DFT results

According to DFT-PBEsol, B2 iron monoaluminide has a maximum spin magnetic moment on a single atom of 0.708 Bohr magnetons. In experiments on it, the ordered moment is 0 μB (for Fe).
At the DFT-PBEsol level, Be substituting for Al (4-fold site) in Ca2Al2O5 (space group Ima2) (1 in 8) shows a substitution energy of 3.22 eV.
According to HSE03, a (100)-oriented surface of Cu2 Gd1 Ge2 (space group I4/mmm) (film 8.1 angstroms in thickness) has a magnetic moment of 1.49 Bohr magnetons per atom.
At the PET-OMat-S (machine-learned potential) level, a neutral potassium-site vacancy in Cs1 K1 Sb3 (space group Fmmm) (pure-element reservoirs, 30-atom supercell) shows an E<sub>f</sub> of 1.65 eV.
At the r2SCAN+rVV10 level, a neutral lead-site vacancy in Pb1 S2 Sn1 (space group P3m1) (36-atom supercell) shows a density of states within about 0.4 eV of the Fermi energy of 0.246 states/eV per atom.
According to HISS, a (100)-oriented surface of Ga2 Pt1 Zr2 (space group P4/mbm) (film 9.7 angstroms in thickness) has a work function Φ of 3.47 eV.
According to DFT-PBEsol, ordered W<sub>0.125</sub>Mo<sub>0.875</sub> (space group R-3m) has a density of states within about 0.4 eV of the Fermi energy of 0.658 states/eV per atom.
According to r2SCAN+D3(BJ), neutral interstitial rubidium in As2 Ge1 Rb2 (space group Ibam) (30-atom supercell) has a theoretical largest eigenvalue gap in the neighborhood of the Fermi level of 1.030 eV and a theoretical highest occupied to lowest unoccupied eigenvalue gap of 0.000 eV.
According to DFT-HSE06, a (001)-oriented surface of ordered Mg<sub>0.25</sub>Zn<sub>0.75</sub>O (space group C2/m) (film 11.1 angstroms in thickness) has a CBM depth below vacuum of 3.49 eV.
According to DFT-PBEsol, Mg2 Pb10 S1 Se6 Te5 (space group I4mm) has a volume per atom of 29.3 Å³/atom.
According to N12-SX, a (010)-cut slab of Cd1 F1 H1 O1 (film thickness ~11 Å, plane indexed on the ordered lattice, Br replacing the outermost F atoms) has a theoretical minimum direct band gap of 2.657 eV.
At the PET-MAD-S 1.6 (machine-learned potential) level, Pd10InHgSe2 (space group I4/mmm) shows an arithmetic mean of the Voigt and Reuss shear moduli of 38.81 GPa, an E<sub>VRH</sub> of 106.0 GPa, an ω<sub>max</sub>(Γ) of the simulation cell of 217.2 cm-1, an enthalpy of mixing ΔH<sub>mix</sub> from the P4/mmm end members Pd<sub>5</sub>InSe and Pd<sub>5</sub>HgSe of -3.907 meV/atom, a Poisson's ratio (Voigt–Reuss–Hill average) of 0.366 and a v<sub>L</sub> (polycrystal) of 4.086 km s⁻¹.
At the DFT-r2SCAN level, a neutral Rh vacancy in Zr2MoRh (space group P4/mmm) (32-atom cell) shows a density of states within about 0.4 eV of the Fermi energy of 0.813 states/eV per atom.
According to DFT-HSE06, Ba1 Cu1 Sb1 Sn1 (space group Cmcm) (remark: doubtful: it includes the strain energy of another functional's geometry) has a formation energy per atom of -0.58 eV/atom.
At the SevenNet-l3i5 (machine-learned potential) level, a (11-20)-oriented surface of Ag1 Au1 Pd2 Sn4 (space group P-3m1) (film 10.4 angstroms in thickness) shows a surface formation energy of 0.61 J/m^2.
According to DFT-r2SCAN, a neutral Pd vacancy in CsPdTe (space group C2/m) (36-atom cell) has a density of states within about 0.4 eV of the Fermi energy of 0.407 states/eV per atom.
According to DFT (LDA), a germanium substitutional on copper in wurtzstannite copper zinc silicon selenide (substitution level 1/8) (remark: doubtful) has a theoretical largest eigenvalue gap in the neighborhood of the Fermi level of 0.442 eV. Experimentally, undoped Cu2ZnSiSe4 (wurtz-stannite, Pmn21) has a band gap of 2.2 eV (indirect, E parallel to c, extrapolated to 0 K).
At the DFT-PBEsol level, Ag2 Cu1 S8 Ti3 (space group R-3m) shows an aggregate shear-wave velocity V<sub>S</sub> of 1.914 km s⁻¹ and a Debye temperature Θ<sub>D</sub> from the average sound velocity of 243.8 K.
According to DFT-PBEsol, a neutral indium-site vacancy (site 4 of 6) in As6 Ga1 In6 P1 (space group P1) (pure-element reservoirs, 42-atom supercell) (remark: doubtful: it relaxed to a cell whose proportions differ from the given one's by over 8%) has an E<sub>f</sub> of 3.34 eV.
According to DFT-PBEsol, Co5 Cr1 (space group Cm) (remark: doubtful) has a magnetic moment of 0.74 Bohr magnetons per atom.
At the BEEF-vdW level, Mg5 Rh6 Te1 (space group Cmmm) (remark: doubtful: it includes the strain energy of another functional's geometry) shows a formation energy per atom of -0.54 eV/atom.
According to DFT-HSE06, In3GaSbAs3 (space group Pm) has a volume per atom of 30.0 Å³/atom.
At the MS1 level, δ-tungsten mononitride (space group P-6m2) shows a density of states within about 0.4 eV of the Fermi energy of 0.507 states/eV per atom.
At the DFT-PBEsol level, a (10-10)-oriented surface of Al6 La2 Zn3 (space group P-62m) (film 13.4 angstroms in thickness) shows a work function Φ of 3.78 eV.
At the DFT-HSE06 level, a (100)-oriented surface of Cl5 Fr2 O1 W1 (space group I4mm) (film 7.1 angstroms in thickness) shows a density of states within about 0.2 eV of the Fermi energy of 0.534 states/eV per atom.
According to DFT-r2SCAN, an aluminum substitutional on silicon (site 1 of 2) in dizirconium silicide (space group P31m) (substitution level 1/9) has a density of states within about 0.4 eV of the Fermi energy of 0.807 states/eV per atom.
According to DFT-r2SCAN, Ni substituting for Ru in MgSc3Ru2 (space group P4/mmm) (1 in 8) has a substitution energy of 0.33 eV.
According to DFT-PBEsol, Pd1 Ti1 Zn2 (space group F-43m) (remark: without LO-TO splitting) has a highest phonon wavenumber at q = 0 (without LO–TO splitting) of 247 cm-1.
At the LDA+SOC level, a (110)-oriented surface of Au1 Ta3 (space group P4/mmm) (film 9.5 angstroms in thickness) shows a work function Φ of 4.86 eV.
According to mBEEF, Cd1 K1 Mg3 P3 (space group Pmm2) has a volume per atom of 23.9 Å³/atom.
At the optB88-vdW level, a (010)-oriented surface of Ge1 V5 (space group Cmmm) (film 18.4 angstroms in thickness) shows a density of states within about 0.2 eV of the Fermi energy of 1.118 states/eV per atom.
According to mTASK, Ag1 Sr2 (space group C2/m) has a theoretical band gap E<sub>g</sub> of 0.00 eV.